Calculated properties

Compound; Space group; System; Method; Remark; Largest spin moment on one atom [μB]; experiment
V₂MnBr₆; No. 12; -; r2SCAN meta-GGA; not the ground state; 4.524; -
Rb₂CuCl₂Br₂; No. 14; -; PBEsol+D3(BJ); doubtful: the k-mesh, or the interpolation on it, may be too coarse; 0.000; -
FeWO₄Cl; No. 129; -; optB88-vdW; not the ground state; 3.949; -
Ti₂PtCuAl₂; No. 187; Mn_Ti defect, 1 of 16 replaced; r2SCAN+rVV10; -; 3.895; -
AgSnMnTe₃; -; film, in (001) orientation,, thickness ≈ 9 Å, indices referred to the ordered cell, Se substituted for the outermost Te; DFT-LDA; -; 4.204; -
CdSnZn₂Te₄; No. 82; In_Cd defect, 1 of 4 replaced; PBE0; -; 0.249; -
Co7Ge3Si; P3m1; Ni substituting for Co (next to 6 Co, 2 Ge and 3 Si), 1 in 21; r2SCAN meta-GGA; -; 1.811; -
melilite-type Ba₂CoGe₂O₇; -; -; r2SCAN meta-GGA; -; 2.550; ordered moment 2.7 μB (melilite type, orthorhombic Cmm2 description, single crystal, for Co, 4 K, spherical neutron polarimetry)
VSiO₃; No. 15; -; HSE03; not the ground state; 2.445; -
CoNi₃Au₂Cu₂N₂; No. 69; -; HSE06 hybrid DFT; doubtful; 2.153; -
fergusonite LuNbO₄; -; Re_Lu defect, 1 of 4 replaced; r2SCAN meta-GGA; doubtful: two programs disagree under PBEsol; 1.234; -
hexagonal perovskite Ba₅Ta₄O₁₅; -; Ir_Ta defect (3-fold site), 1 of 4 replaced; r2SCAN+rVV10; doubtful: differences from other cells or methods may come from unequal k-meshes, smearings or other settings; 0.830; -
Rb₂OsF₆; No. 225; -; HSE06 hybrid DFT; -; 1.666; -
Co₂Ni; -; film, in (001) orientation,, ~10 Å thick ({100} of the parent cubic lattice), outermost Co replaced by Ru; HSEsol; -; 2.209; -
YHBrI; -; neutral Br vacancy in a sheet, 36-atom cell; r2SCAN meta-GGA; doubtful: differences from other cells or methods may come from unequal k-meshes, smearings or other settings; 0.061; -
TiCr2TeS5; Cm; -; HSE06 hybrid DFT; -; 2.858; -